* Y2ScInN4 [R3m]: MACE-MPA-0+D3(BJ) (machine-learned potential) shear modulus (Hill average) 110.1 GPa, Young's modulus (Hill average) 272.6 GPa, elastic constant C11 340.0 GPa, elastic constant C12 105.4 GPa, elastic constant C13 91.21 GPa, elastic constant C33 307.0 GPa
* Y2Sc2GaN5 [R3m], -3% biaxial strain parallel to (0001): SevenNet-l3i5 (machine-learned potential) volume 12.0 Å³/atom
* hexagonal Na3P [P6_3/mmc]: GGA-PBEsol density 1.798 g/cm³, mean distance to the nearest neighbour 2.870 Å, lattice constant a 4.928 Å, lattice constant c 8.779 Å, mean distance from the P site to its 11 nearest neighbours 3.055 Å; vs observed: density = 1.74 g/cm³ (hexagonal, calculated density), a = 4.99, c = 8.82 Å (DO18)
* L10 NiFe [P4/mmm], -2% biaxial strain parallel to (001): EAM (force field) lowest optical phonon at the zone centre (negative if imaginary) 356.2 cm⁻¹
* WPtS2Te2 [Cm]: r²SCAN density of states within about 0.4 eV of the Fermi level 0.326 states/eV per atom
* RuFe2Ni [P4/mmm]: TPSS net magnetic moment 1.76 μB/atom
* LiSc [P4mm]: GGA-PBEsol density of states within about 0.2 eV of the Fermi level 1.185 states/eV per atom, energy relative to the P4/nmm order with 17% unlike pairs 56.35 meV/atom
* Pb3SSe2 [Immm], +2.4% (001) biaxial strain, out-of-plane dimension fixed: GGA-PBE (remark: doubtful) mean electronic relative permittivity 17.14, long-wavelength refractive index (mean over directions) 4.141
* rock-salt KCl [Fm-3m]: SevenNet-0 (machine-learned potential) bulk modulus 13 GPa; vs observed: bulk modulus = 17.5 GPa (295 K)
* ScGa2AlN4 [Pm]: PET-OMAD-S+D3(BJ) (machine-learned potential) (remark: without LO-TO splitting) highest zone-center phonon frequency 707 cm-1
* K3Ca2SbO6 [Fddd]: GGA-PBEsol longest distance from K to its first shell of neighbours 2.850 Å
* Zn3Hg3Se2Te4 [P3m1]: Stillinger-Weber (force field) shear modulus (Hill average) 16.19 GPa, Young's modulus (Hill average) 43.75 GPa, elastic constant C11 68.33 GPa, elastic constant C12 37.10 GPa, elastic constant C13 37.38 GPa, elastic constant C33 80.34 GPa
* Ba2HfO4 [I4/mmm]: optB88-vdW shear modulus (Hill average) 62.07 GPa, Young's modulus (Hill average) 157.6 GPa, elastic constant C11 229.2 GPa, elastic constant C12 59.44 GPa, elastic constant C13 64.17 GPa
* In3GaSe3S [P3m1], +0.75% biaxial strain parallel to (0001): SevenNet-l3i5+D3(BJ) (machine-learned potential) volume 27.9 Å³/atom
* HgZn3Se4 [P3m1]: PBE+D3 (remark: doubtful: the gap is so narrow that the bands may be inverted) mean electron effective mass 0.05 m_e
* Al3N2Sb [P3m1]: DFT-LDA formation energy -1.06 eV/atom
* SnBi2Te4 [Cccm]: GGA-PBE density 6.884 g/cm³, mean distance to the nearest neighbour 3.152 Å, lattice constant a 8.950 Å, lattice constant b 12.59 Å, lattice constant c 8.968 Å; vs observed: SnBi2Te4 (trigonal, R-3m): density = 7.49 g/cm³ (calculated from lattice parameters)
* HgZnSeTe [R3m], -1.2% biaxial strain parallel to (0001): Stillinger-Weber (force field) (remark: without LO-TO splitting) highest zone-center phonon frequency 294 cm-1
* fluorite TiO2 [Fm-3m]: GGA-PBE volume 9.4 Å³/atom; vs observed: TiO2 (P42/mnm): volume = 10.38 Å³/atom (diffraction)
* MnCoTe2 [Pmma]: AM05 density of states within about 0.2 eV of the Fermi level 0.903 states/eV per atom, spin polarisation near the Fermi level -0.14 %, largest spin moment on one atom 2.806 μB
* Ba2Ti2Fe2As4O [I4/mmm]: GGA-PBEsol (remark: doubtful) calculated band gap 0.00 eV; vs observed: band gap = 0 eV (a metal, no gap)
* Al3SbAs2 [P3m1], -3% biaxial strain parallel to (0001): B3PW91 calculated band gap 1.54 eV
* HfMoS4 [P-6m2], -1% biaxial strain parallel to (0001): PBE+D3(BJ) lattice constant a 3.291 Å, lattice constant c 12.06 Å, density 5.912 g/cm³, mean distance to the nearest neighbour 2.465 Å, shortest distance from S to its first shell of neighbours 2.432 Å, longest distance from S to its first shell of neighbours 2.499 Å
* InAl2N2As [Imm2]: GGA-PBEsol volume 15.2 Å³/atom
* GeSiO4 [Cmmm], +3% biaxial strain parallel to (001): GGA-PBEsol (remark: without LO-TO splitting) highest zone-center phonon frequency 819 cm-1
* Sr3ZrTiRuO9 [P3m1], -2.4% axial strain along [0001] at fixed cross-section: r²SCAN density of states within about 0.4 eV of the Fermi level 0.155 states/eV per atom, spin polarisation near the Fermi level -98.92 %, largest spin moment on one atom 1.102 μB
* Ti3HfCN3 [Amm2]: PET-OMat-S (machine-learned potential) shear modulus (Hill average) 161.1 GPa, Young's modulus (Hill average) 398.4 GPa
* CoNi7SiGe7 [Cm]: GGA-PBEsol volume 12.9 Å³/atom
* SiS2-type BeCl2: PBE0@PBE calculated band gap 8.66 eV
* SnGe [P2]: GGA-PBE shortest distance from Sn to another atom 2.834 Å
* rhombohedral perovskite BiAlO3, P = 2.5 GPa, initial space group R3c: GGA-PBE volume 11.2 Å³/atom
* ZnGa2O4 spinel, +3.6% axial strain along [111] at fixed cross-section: HSE06@PBE calculated smallest direct gap 4.035 eV